DFT results

Calculations on Y2InN3 in C2/m with rev-vdW-DF2 (remark: doubtful: it includes the strain energy of another functional's geometry) yield a ΔH_f of -1.3 eV atom⁻¹.

With PBE, we obtain for strontium zirconate in Amm2, No. 38 a ΔH_f of -3.3 eV atom⁻¹. Experimentally, SrZrO3 (Pnma) has a formation enthalpy of -1767.3 kJ/mol, or -3.6634 eV/atom (298 K).

With PBE, we obtain for ZnAl in Cm, No. 8 a lattice parameter along the a axis of 9.376 Å, a b lattice parameter of 2.833 Å, a unit-cell edge length c of 7.940 Å, a crystallographic density D_x of 4.816 g/cc, a mean nearest-neighbour distance of 2.805 Å and a lattice parameter β (conventional cell) of 115.1 degrees.

With LDA, we obtain for HfMoZrWO8 in P2 a density of electronic states g(E) within roughly 0.4 eV on either side of the Fermi level of 0.448 states/eV per atom, a spin polarisation of the electronic states near the Fermi level of 7.64 % and a maximum site-projected spin moment of 1.874 μB.

With MACE-MPA-0+D3(BJ) (machine-learned potential), we obtain for silicon pyrophosphate in P21/c, No. 14 a ΔH_f of -2.5 eV atom⁻¹.

With r²SCAN, we obtain for VTiCN in P4/mmm (+2% uniaxial strain along [001]) a density of electronic states g(E) within roughly 0.2 eV on either side of the Fermi level of 0.529 states/eV per atom and an average v_F of 4.976 10⁵ m/s.

With PBEsol, we obtain for Ga3NPAs in P3m1, No. 156 an average volume per atom of 18 Å^3/atom.

Calculations on WMo2S4Se2 in Cm with GFN1-xTB (tight binding) yield a directional harmonic mean hole mass ⟨1/m_h*⟩⁻¹ of 1.256 m_e.

Calculations on InGaNSb in Pmm2, No. 25 with WC yield a density of electronic states g(E) within roughly 0.2 eV on either side of the Fermi level of 0.293 states/eV per atom and an average v_F of 7.385 10⁵ m/s.

Calculations on ZnSiN2 in R3m (-1.6% biaxial strain in the (0001) plane) with PET-OMAD-S (machine-learned potential) (remark: without LO-TO splitting) yield a highest Γ-point phonon frequency of 1010 cm-1.

With PW91, we obtain for Y4Pd4AlBi in P4/m, No. 83 (+3% uniaxial strain along [100]) an average volume per atom of 23 Å^3/atom.

Calculations on Sn5Si2C3 in Cm, No. 8 with PBEsol yield a crystallographic density D_x of 5.892 g/cc, a mean nearest-neighbour distance of 2.148 Å, a lattice parameter along the a axis of 23.20 Å, a b lattice parameter of 2.807 Å, a unit-cell edge length c of 6.053 Å and a lattice parameter β (conventional cell) of 101.3 degrees.

Calculations on ordered In0.6Ga0.4P0.4As0.6 in R3m, No. 160 (-0.5% biaxial strain in the (0001) plane) with r²SCAN yield a calculated energy gap of 0.3 eV.

Calculations on BiBPAs in R3m, No. 160 with PBEsol (remark: without LO-TO splitting) yield a highest Γ-point phonon frequency of 581 cm-1.

Calculations on In3Al2As2Sb3 in R3m (-1% biaxial strain in the (0001) plane) with PBE yield a lattice parameter along the a axis of 4.399 Å, a unit-cell edge length c of 54.85 Å, a crystallographic density D_x of 4.951 g/cc, a mean nearest-neighbour distance of 2.658 Å, a minimum first-shell distance around Al of 2.482 Å and a longest Al–neighbour distance in the first coordination sphere of 2.693 Å.

With PBE, we obtain for cubic BaMoO3 an average volume per atom of 14 Å^3/atom.

With GFN1-xTB (tight binding), we obtain for 15R-silicon carbide (-0.5% biaxial strain in the (0001) plane) a CBM effective mass of 0.55 m_e. In experiments on unstrained SiC (15R, R3m), the electron mass is 1 m_e.

With MS2, we obtain for CoPt in P4/mmm, No. 123 (on the lattice of PdPt) a total magnetic moment per atom of 1.2 μB/atom. Experimentally, unstrained CoPt (P4/mmm) has a net moment of 1.2 μB/atom.

Calculations on ordered PbS0.5Se0.5 in P4/mmm, No. 123 (-1.2% biaxial strain in the (001) plane) with PBE yield a calculated energy gap of 0.3 eV. Measurements on unstrained PbS0.5Se0.5 (alloy, Fm-3m) find a band gap of 0.33 eV (300 K).

With EAM (force field), we obtain for Pt7Au in Fm-3m, No. 225 a bulk modulus B_0 of 267 GPa.

Calculations on Mg3Zn2O5 in R-3m (-3% uniaxial strain along [0001]) with rigid-ion Morse (force field) yield a strain-induced change in total energy of 7.321 meV atom⁻¹ and a σ (uniaxial, tension positive) of -8.161 GPa.

Calculations on Pb2CoF6 in Cmce, No. 64 with r²SCAN yield a total magnetic moment per atom of 0.3 μB/atom.

Calculations on TeMoO6 in Pmm2, No. 25 with PBE (remark: doubtful) yield a density of electronic states g(E) within roughly 0.2 eV on either side of the Fermi level of 0.117 states/eV per atom.

With vdW-DF, we obtain for Na3LiI4 in P-43m a calculated energy gap of 4.0 eV.